First-principles data

With HISS, we obtain for Zr6MnSnPb [P-6] a calculated bandgap of 0.00 eV.
With HSE06, we obtain for SrSiV2O8 [P-3] a calculated bandgap of 4.60 eV.
Calculations on Al1 Ga2 P2 Sb1 [Imm2] with GGA-PBEsol yield a calculated bandgap of 0.69 eV.
With HSE06, we obtain for the (110) surface of IrRhZnSn [F-43m] (4.4 Å film) a calculated bandgap of 0.00 eV.
Calculations on Ge1 P1 Sb1 Zn1 [I212121] with optB88-vdW yield a calculated bandgap of 0.00 eV.
With HSE06, we obtain for a two-dimensional crystal of WSnS4 (tungsten tin sulfide) [Cm] (1L) a calculated bandgap of 0.00 eV.
Experiment gives MoSe1.5Te0.5 (alloy, P63/mmc) an optical gap of 1.42 eV (1 layer, photoluminescence peak). Calculations on ordered MoSe1.5Te0.5 [C2/m] with r²SCAN yield a calculated bandgap of 0.88 eV.
With r2SCAN+rVV10, we obtain for the (100) facet of Zr2Co2Au intermetallic [P4/mbm] (d_slab = 10.3 Å) a calculated bandgap of 0.00 eV.